How well do first-principles methods describe KSnF3 (P-1)?

### Volume
| source | value | notes |
|---|---|---|
| r²SCAN+rVV10 | 17.89 Å³/atom | calculated |
| r²SCAN | 18.65 Å³/atom | calculated |
| lab | 19.00 Å³/atom | 293 K, diffraction |